Calculated properties

[r²SCAN] InZnGa₆ (P4/mmm, no. 123): lowest optical phonon frequency at Γ (imaginary shown as negative) = -57.61 cm⁻¹
[spline MEAM (force field)] open-framework Si (Si24) (Cmcm, no. 63), applied [010]–[001] shear of +2.25%: strain energy = 1.089 meV/atom, shear stress = 0.737 GPa
[PBEsol] Cs₂TeBr₄I₂ (I4/mmm, no. 139): transverse wave speed cT in a polycrystalline solid = 1.133 km s⁻¹, Debye temperature from elastic constants = 111.2 K
[PBEsol] Mg₄Se₃O₅ (R3, no. 146): static k value = 25.3
[SevenNet-0 (machine-learned potential)] Cu2Sb-type MnAlGe, +2% [001] uniaxial strain: lowest optical phonon frequency at Γ (imaginary shown as negative) = 88.09 cm⁻¹
[r²SCAN+D3(BJ)] BaSrS₂O₈ (R-3, no. 148): hole effective mass mh* harmonically averaged over directions = 2.349 m0
[r²SCAN] PtZn (P4/nmm, no. 129): DOS near EF (about ±0.2 eV) = 0.356 states/eV per atom, average vF = 7.271 10⁵ m/s, direction-averaged Drude plasma frequency = 6.411 eV, Drude ħω_p (ab-plane component) = 7.060 eV, intraband plasma energy for polarisation parallel to the c axis = 4.860 eV, orientation-averaged ρλ product = 9.931 10⁻¹⁶ Ω m²
[r²SCAN] MgAgSb (F-43m): density ρ = 6.108 g/cm3, mean nearest-neighbour (NN) spacing = 2.820 Å, lattice parameter a = 6.512 Å, mean distance d_avg of the 8 nearest atoms from the Ag site = 2.820 Å
[r²SCAN] Ag2ZnGa (I-4m2): resistivity ρ at 300 K = 13.5 μΩ cm
[HSE06] wurtzite SiGe (P6₃mc, no. 186), at 1 GPa: V/N = 21.1 Å^3/atom
[mBEEF] SrCa₂As₂ (P-3m1, no. 164): hole effective mass mh* harmonically averaged over directions = 0.680 m0
[BLYP] Pd (Fm-3m), +1.6% uniaxial strain along [111], other dimensions held: DOS near EF (about ±0.2 eV) = 2.528 states/eV per atom, average vF = 2.501 10⁵ m/s, direction-averaged Drude plasma frequency = 6.429 eV, Drude ħω_p (ab-plane component) = 6.497 eV, intraband plasma energy for polarisation parallel to the c axis = 6.292 eV, orientation-averaged ρλ product = 4.911 10⁻¹⁶ Ω m² [lab value: unstrained Pd (Fm-3m): plasma energy = 6.5 eV (crystalline, Drude fit), plasma energy = 5.67 eV (from infrared Drude fit, optical)]
[HSE06] BaCaGeS4 (P21/m): calculated bandgap = 3.50 eV
[HSE06] TiMo₃CN₃ (Pm-3m, no. 221), at the lattice parameters of TiNb₃CN₃: calculated bandgap = 0.00 eV
[HISS] SrIrSn (P4/nmm, no. 129): V/N = 25.4 Å^3/atom
[r²SCAN+SOC] LuVS₄ (C2/c, no. 15): DOS near EF (about ±0.4 eV) = 0.225 states/eV per atom
[revM06] 3R-InSe: calculated bandgap = 2.47 eV [lab value: band gap = 1.26 eV (300 K, Photoluminescence)]
[r²SCAN+rVV10+SOC] TaNb₃Ti₂C₃ (P3m1, no. 156): V/N = 13.6 Å^3/atom
[r²SCAN] Rh4Sn3Pb5 (P-43m), +2.4% uniaxial strain along [110], other dimensions held (remark: without LO-TO splitting): highest optical phonon frequency at Γ = 146 cm⁻¹
[BEEF-vdW] GaSBr (Pmn2₁, no. 31): bulk elastic modulus = 15 GPa
[PBEsol] FrLiHgS₂ (I-4m2, no. 119): Debye temperature from elastic constants = 181.9 K
[r²SCAN] CsErS₂ (R-3m, no. 166) (remark: without LO-TO splitting): highest optical phonon frequency at Γ = 269 cm⁻¹
[r²SCAN+rVV10] AgPbBr3 (Pm), -1.2% biaxial strain in the (001) plane: strain energy = 1.037 meV/atom, direction-averaged in-plane stress σip (positive for tension) = -0.310 GPa
[r²SCAN] BaCaCdSb₂ (Cmc2₁, no. 36): density ρ = 5.293 g/cm3, mean nearest-neighbour (NN) spacing = 3.074 Å, lattice parameter a = 4.751 Å, lattice parameter b = 18.82 Å, unit cell dimension c = 7.483 Å, mean distance d_avg of the 4 nearest atoms from the Cd site = 2.921 Å
[PBEsol] Ga3In2Bi5 (I-4m2), +1.6% biaxial strain in the (100) plane: DOS near EF (about ±0.2 eV) = 0.138 states/eV per atom, strain energy = 3.500 meV/atom, direction-averaged in-plane stress σip (positive for tension) = 1.009 GPa
[r²SCAN] RbTaF6 (Fm-3m), +3% uniaxial strain along [111]: static k value = 3.4
[OFR2] PtSi₂ (Pnnm, no. 58): V/N = 15.9 Å^3/atom
[SevenNet-0 (machine-learned potential)] MnHfN₂ (P3m1, no. 156): V/N = 12.2 Å^3/atom
[r²SCAN] Ca₂BiSb₂ (Immm, no. 71), under biaxial strain of -2.4% in the (100) plane: first-shell Sb bond distance (max.) = 3.351 Å, lattice strain Δd/d0 of the (100) planes = 2.202 %
[r²SCAN] Nb3Pd2 (I4/mmm), -3% biaxial strain in the (001) plane: V/N = 15.9 Å^3/atom
[HSE06] Ba4SrN2S2 (C2/m): CBM effective mass = 0.35 m0
[PBEsol] YNbO4 (F-43m): enthalpy of formation = -3.02 eV/atom